First-principles data

Q: What does r²SCAN give for Al6As5Sb (P-4m2) (at 2 GPa)?
A: The (V − V_0)/V_0 is -2.584 %.

Task: estimate the TM result for rutile-type ZrO2 (P4_2/mnm, #136).
Answer: mean atomic volume 12.9 Å³/atom
Experimentally, ZrO2 (P21/c) has a volume of 11.88 Å³/atom (diffraction).

Task: estimate the PET-OMAD-S (machine-learned potential) result for Au2InSn2Sb (P-4m2) (remark: without LO-TO splitting).
Answer: top zone-centre optical mode 137 cm⁻¹

Q: What does rev-vdW-DF2 give for AlZr2Sc (I4/mmm, #139)?
A: The theoretical bandgap energy is 0.00 eV.

Q: What does HISS give for NiRh2MgC (P4/mmm, #123)?
A: The bulk elastic modulus is 225 GPa.

Q: What does HSE06 give for Pt3Cr2 (I4/mmm, #139) (remark: doubtful: it relaxed to a cell whose proportions differ from the given one's by over 8%)?
A: The formation energy is -0.30 eV atom⁻¹.

Task: estimate the HSE06 result for AlGa2BAs4 (P3m1, #156).
Answer: electron band mass 0.13 m_0

Task: estimate the PET-OMat-S (machine-learned potential) result for Cu2ZnTiS2Se2 (Fmm2).
Answer: bulk elastic modulus 70 GPa

Task: estimate the r²SCAN result for Al2ZnAuLa (I-4m2, #119).
Answer: theoretical bandgap energy 0.00 eV

Q: What does MACE-MPA-0 (machine-learned potential) give for AlKSeTe (I2_12_12_1, #24) (+3.6% uniaxial deformation along [010], cell otherwise fixed)?
A: The E_strain is 5.870 meV per atom and the uniaxial normal stress (compression negative) is 1.532 GPa.

Q: What does HSEsol give for MnCd3O4 (Pmmm) (remark: not the ground state)?
A: The maximum atom-resolved spin moment is 4.469 Bohr magnetons.

Q: What does GGA-PBEsol give for LaC (I-43m, #217)?
A: The mean atomic volume is 28.5 Å³/atom.

Q: What does PET-OMat-S (machine-learned potential) give for zircon VLuO4?
A: The mean atomic volume is 13.1 Å³/atom.
As measured, VLuO4 (I41/amd) has a volume of 12.80 Å³/atom (298 K, diffraction).

Task: estimate the PET-MAD-S 1.6 (machine-learned potential) result for MgZr2Al (I4/mmm).
Answer: G_H 37.16 GPa, VRH Young's modulus 96.39 GPa, C11 108.7 GPa, C12 69.81 GPa, C13 63.69 GPa and C33 102.2 GPa

Q: What does r2SCAN+rVV10 give for CdSnTe2 (P3m1, #156) (+3% biaxial strain parallel to (0001)) (remark: without LO-TO splitting)?
A: The top zone-centre optical mode is 170 cm⁻¹.

Task: estimate the MACE-MPA-0+D3(BJ) (machine-learned potential) result for Ga2Se2S3 (C2/m, #12).
Answer: bulk elastic modulus 28 GPa

Task: estimate the GGA-PBEsol result for Al4CuIr2 (R-3m, #166) (+1.5% shear deformation between [1-100] and [11-20]).
Answer: density of states N(E) averaged over approximately E_F ± 0.2 eV 0.256 states/eV per atom, E_strain 0.787 meV per atom and shear stress component 1.165 GPa

Q: What does HSEsol+SOC give for AgCuSc2 (P4/mmm, #123) (remark: doubtful)?
A: The density of states N(E) averaged over approximately E_F ± 0.2 eV is 0.537 states/eV per atom and the mean carrier speed at the Fermi energy is 5.723 10⁵ m/s.

Task: estimate the GGA-PBEsol result for MgCaSe2 (R-3m, #166).
Answer: theoretical bandgap energy 2.25 eV

Task: estimate the GGA-PBEsol result for WN (Pm-3m).
Answer: bulk elastic modulus 375 GPa
In experiments on WN (P-6m2), the bulk modulus is 342 GPa (powder, hydrostatic volume compression).

Q: What does N12-SX give for MnFeO2 (P4/mmm)?
A: The net magnetization is 1.75 μB/atom.

Q: What does LAK give for ZrHfAsP (R3m, #160)?
A: The formation energy is -1.27 eV atom⁻¹.

Task: estimate the r²SCAN result for CuAuRb2Se2 (C2/m, #12).
Answer: lowest zone-center optical phonon frequency (negative if imaginary) 25.76 cm⁻¹

Task: estimate the PBEsol+D3(BJ) result for InCu (P-1, #2) (with the lattice vectors of AuIn).
Answer: density of states N(E) averaged over approximately E_F ± 0.2 eV 0.306 states/eV per atom and mean carrier speed at the Fermi energy 9.866 10⁵ m/s